| formula | symmetry | system | theory | remark | result | experiment |
|---|---|---|---|---|---|---|
| NbMoBN | Cmcm | (111) surface | r²SCAN | - | work function Φ 3.75 eV | - |
| LaIr5 | P6/mmm, No. 191 | (10-10)-oriented surface | r²SCAN | - | E_surf 1.73 J/m^2 | - |
| Bi6IrO12 | R-3, No. 148 | - | a search for hops corrected in HSE06 (with a learned potential, which alone relaxed some or all structures) | here with no correction for the supercell's size | HSE06 migration energy for vacancy-mediated O diffusion along the most favorable pathway 0.89 eV | - |
| PbCd16Zn15Se32 | I-4m2 | - | HSEsol | - | ΔHf -0.76 eV per atom | - |
| Ca3AlTi2Si3O14F | P-1 | - | r²SCAN | - | average volume per atom 11.3 Å^3/atom | - |
| Cu2MgO4 | I4_1/amd, No. 141 | - | r²SCAN | - | theoretical electronic band gap 0.78 eV | - |
| Pd6SnSb | P4/mmm, No. 123 | O interstitial defect | r²SCAN | - | O binding energy (one added atom) -0.39 eV; effective volume of one added oxygen atom 16.1 Å^3; M_tot(host cell + one O atom) − M_tot(host cell) 0.00 μ_B | - |
| Ba2Ag2Te3 | C2/m | - | HSE06 | - | theoretical minimum direct band gap 2.05 eV | - |
| InSbS4 | P2/m, No. 10 | - | HSE06 | - | theoretical minimum direct band gap 1.31 eV; bandgap calculated with spin–orbit coupling (SOC) 0.99 eV | - |
| Zr6MnTe2 | P-62m, No. 189 | - | r²SCAN | - | rigidity modulus 53 GPa; Young's modulus (Y) 136 GPa | - |
| NiAl2S4 | P-3m1, No. 164 | - | r2SCAN+U+rVV10 | the magnetic order is undecided | maximum magnetic moment on an individual atom 1.54 μ_B; μ_0M_s 0.17 T; energetic preference for ferromagnetism over the lowest-lying alternative ordering 0.0 meV per magnetic atom | - |
| KPtGe2 | Cmcm, No. 63 | (010)-oriented surface | r²SCAN | - | work function Φ 1.90 eV | - |
| CoNiAl2 | P4/mmm, No. 123 | (102)-oriented surface | RPBE | - | RPBE adsorption energy of H -0.32 eV; RPBE adsorption energy of O -0.29 eV; RPBE adsorption energy of H relative to that of O -0.02 eV | - |
| Nb5Si3 | I4/mcm, No. 140 | - | r²SCAN | - | mass density 7.07 g/cm^3; decomposition energy (negative if stable) -61 meV atom⁻¹; cohesive energy (E_coh) 6.51 eV per atom; N(EF) 0.37 per eV per atom | density 7.16 g/cm³ |
| ScAl2 | Cmmm, No. 65 | elements: metals | r²SCAN | - | energy cost of the most favourable interchange of two atoms of different species 1.61 eV | - |
| Pt2Bi3Sb | P21 | - | r2SCAN+rVV10 | - | mass density 12.74 g/cm^3; decomposition energy (negative if stable) 13 meV atom⁻¹; cohesive energy (E_coh) 4.11 eV per atom; N(EF) 0.23 per eV per atom | - |
| Bi6VO12 | R-3, No. 148 | - | r²SCAN | - | average volume per atom 14.7 Å^3/atom | - |
| Bi7GaV24O72 | C2, No. 5 | - | r²SCAN | - | magnetic moment per atom 0.00 μ_B/atom | - |
| Ti3O4 | I4/mmm, No. 139 | (100)-oriented surface | GGA-PBEsol | - | work function Φ 2.57 eV | - |
| LaZnTl | P6_3/mmc, No. 194 | - | r²SCAN | - | magnetic moment per atom 0.00 μ_B/atom | - |
| Cu3FeSe4 | P-43m, No. 215 | (111)-oriented surface | r²SCAN | - | H adsorption energy (r2SCAN) -0.009 eV | - |
| K2MgGeTe4 | I-42m, No. 121 | (110)-oriented surface | r2SCAN+rVV10 | about 2.2 eV more on a face of like energy | EA (semi-local DFT) 2.67 eV; semilocal ionization energy 3.47 eV | - |
| Hf2ZrGaN | Cmcm, No. 63 | - | r²SCAN | - | rigidity modulus 104 GPa; Young's modulus (Y) 257 GPa | - |
| ilmenite-type MnTiO3 | - | - | r2SCAN+U | - | average volume per atom 10.9 Å^3/atom | volume 10.89 Å³/atom (diffraction) |
| HfS3 | P21/m | - | G₀W₀@r2SCAN (with r2SCAN's spin-orbit coupling added) | - | theoretical lowest direct energy gap at the G0W0 level including spin–orbit interaction 2.38 eV; theoretical Eg,dir − Eg (G0W0+SOC) 0.03 eV | - |
| LiGaSi2O6 | C2/c | - | r²SCAN | - | average volume per atom 10.2 Å^3/atom | volume 10.21 Å³/atom (diffraction) |
| Mn5Fe2 | C2/m, No. 12 | - | r²SCAN | - | theoretical electronic band gap 0.00 eV | - |
| PrCu2Si2 | I4/mmm, No. 139 | - | r²SCAN | - | energy cost of the most favourable interchange of two atoms of different species 1.48 eV | - |
| Pr2Zr3O8Br2 | Pbcn, No. 60 | (110)-oriented surface | r²SCAN | 4f levels left out | ionization potential (IP) 6.59 eV | - |
| Nd5Pt2Bi | I4/mcm, No. 140 | - | r²SCAN | - | ΔHf -0.97 eV per atom | - |
| InAsTe | Pnma, No. 62 | - | r²SCAN | - | ΔHf -0.26 eV per atom | - |
| Zr2CdIn | Cmmm | (021) surface | r²SCAN | - | NH3 adsorption energy ΔE_ads in the molecular state from r2SCAN -1.07 eV | - |